Simulation summary

When trigonal CrHg3O6 (P3_121, no. 152) is calculated with r2SCAN, the V/N is 15.1 A^3/atom.
When triclinic SnNa4P6O18 (P1, no. 1) is calculated with r2SCAN+rVV10, the V/N is 12.9 A^3/atom.
When VO2F (Pbam) is calculated with r2SCAN+U, the V/N is 13.6 A^3/atom.
When hexagonal BiPd (P6_3/mmc, no. 194) is calculated with r2SCAN, the V/N is 22.6 A^3/atom. As measured, it has a volume of 22.04 Å³/atom (diffraction).
We ran r2SCAN+U on trigonal NiSiTeO6 (P312, no. 149) and found that its V/N is 10.1 A^3/atom.
We ran r2SCAN+rVV10 on orthorhombic ordered W0.5Mo0.5SeS (Pmc2_1, no. 26) and found that its V/N is 19.3 A^3/atom.
When cubic Pb3Sc (Pm-3m, no. 221) is calculated with r2SCAN, the V/N is 27.3 A^3/atom.
We ran HSE06 on monoclinic strontium tellurite (C2/c, no. 15) and found that its V/N is 19.0 A^3/atom. In experiments on SrTeO3 (C2), the volume is 17.89 Å³/atom (295 K, diffraction).
We ran r2SCAN on ThTc2SiC (Cmcm) and found that its V/N is 16.1 A^3/atom.
We ran r2SCAN+rVV10 on In5SnO8 (F-43m) and found that its V/N is 14.4 A^3/atom.
When Ba4Ga6O12Te (I-43m) is calculated with r2SCAN, the V/N is 20.7 A^3/atom.
We ran PBEsol on hexagonal ordered Zr0.75Ti0.25N (P-6m2, no. 187) and found that its V/N is 11.2 A^3/atom.
We ran r2SCAN+rVV10 on triclinic C17H50Br (P1, no. 1) and found that its V/N is 9.1 A^3/atom.
We ran r2SCAN on MnSi3P5 (P1) and found that its V/N is 15.9 A^3/atom.
We ran r2SCAN+U on orthorhombic VMgSiO4 (Imma, no. 74) and found that its V/N is 9.9 A^3/atom.
When orthorhombic lanthanum orthoferrite (Pnma, no. 62) is calculated with r2SCAN+U, the V/N is 12.2 A^3/atom. In the lab, it shows a volume of 12.11 Å³/atom (diffraction).
We ran r2SCAN on rhombohedral TaTiBaRbO6 (R3m, no. 160) and found that its V/N is 13.2 A^3/atom.
When orthorhombic lanthanum tantalate (Pbca, no. 61) is calculated with r2SCAN, the V/N is 13.7 A^3/atom. In experiments on LaTaO4 (Pbca), the volume is 13.66 Å³/atom (diffraction).
When tetragonal YB2C2 (P4/mbm, no. 127) is calculated with r2SCAN, the V/N is 10.2 A^3/atom.
We ran r2SCAN+rVV10 on monoclinic SnTe2O6 (P2_1/c, no. 14) and found that its V/N is 15.7 A^3/atom.
When orthorhombic Ag2SiS3 (Cmc2_1, no. 36) is calculated with r2SCAN+rVV10, the V/N is 20.9 A^3/atom.
When rhombohedral dysprosia (R-3c, no. 167) is calculated with r2SCAN, the V/N is 14.5 A^3/atom. In the lab, Dy2O3 (Ia-3) shows a volume of 15.01 Å³/atom (diffraction).
We ran HSE06 on B3O3N (R32) and found that its V/N is 10.0 A^3/atom.
When tetragonal Sc2SiS (I4_1/amd, no. 141) is calculated with r2SCAN, the V/N is 19.2 A^3/atom.